Calculated properties

Mg3NiPt2Sn3 in P-62m by r2SCAN → calculated density 8.95 g/cm3, energy relative to the most stable decomposition products 46 meV per atom, cohesive energy (E_coh) 3.97 eV per atom, D(E_F) 0.31 per eV per atom
HgSiF6 in R-3 by r²SCAN, of the electrons alone, at long wavelengths → refractive index 1.542, optical birefringence 0.013
Li2LaIn in Fm-3m by r2SCAN → phonon-limited resistivity at 300 K along the most conductive direction (r2SCAN) 80.14 uOhm cm, resistivity ratio of the least conductive to the most conductive direction at the r2SCAN level 1, phonon-limited resistivity at 77 K from the Ziman formula (r2SCAN) 16.34 uOhm cm, temperature coefficient of resistivity (TCR) due to electron-phonon scattering at 300 K, calculated with r2SCAN 0.35 % per K, Drude relaxation time at 300 K (r2SCAN) 15.2 fs, plasma energy ħω_p (r2SCAN) 2.01 eV
MgIBr in #160 by rev-vdW-DF2 → volume 31 Å³ per atom
KHClF in #46 by r2SCAN → volume 19 Å³ per atom
Nd2Ti3O9 in #12 by the Hubbard-I limit (on PBEsol, with multiplets scaled to measurement) → valence state of the f-block ion (Hubbard-I limit) 3, valence-band-to-f charge-transfer energy in the Hubbard-I approximation 5.1 eV
K3NaAu2As2 in #12 by r²SCAN+rVV10 (remark: without LO-TO splitting) → highest Γ-point phonon frequency 273 cm-1
Yb2InGe2 in P4/mbm by r2SCAN → volume 23 Å³ per atom [experiment: volume 22.30 Å³/atom (120 K, diffraction)]
Na2RuONCl5 in #31 by r²SCANh → computed bandgap energy 3.2 eV
CdInGaTe4 in I-4 by DD-RSH-CAM with spin-orbit coupling → computed E_g^dir − E_g (DD-RSH-CAM) 0.00 eV
La2CBr2 in #166 by rev-vdW-DF2 → volume 28 Å³ per atom
URh2Pd in P4/mmm by r2SCAN → maximum magnetic moment on an individual atom 1.29 μ_B, μ_0M_s 0.12 T, absolute spin polarisation at the Fermi level 76 %, energy advantage of parallel spin alignment over the best alternative arrangement 8 meV per magnetic atom
ScCr3Se4S2 in P-1 by HSE06 → maximum magnetic moment on an individual atom 2.93 μ_B, μ_0M_s 0.51 T, energy advantage of parallel spin alignment over the best alternative arrangement 17 meV per magnetic atom
Tl2MgSiSe4 in #15 by r²SCAN+rVV10 → volume 28 Å³ per atom
HfTiS4 in #164 by r²SCAN+D4 → computed bandgap energy 0.6 eV
Li2IrSi in #216 by a sum over the Fermi surface (r²SCAN on HSE06's structure, without spin-orbit coupling) → average plasma frequency 7.42 eV, minimum plasma energy ħω_p over all directions 7.42 eV, largest principal plasma frequency 7.42 eV, rms group velocity of electrons at the Fermi energy 9.04 10⁵ m/s, ρ × λ 8.3 10⁻¹⁶ Ω m², best-axis resistivity scaling figure of merit ρ_0 × λ 8.3 10⁻¹⁶ Ω m²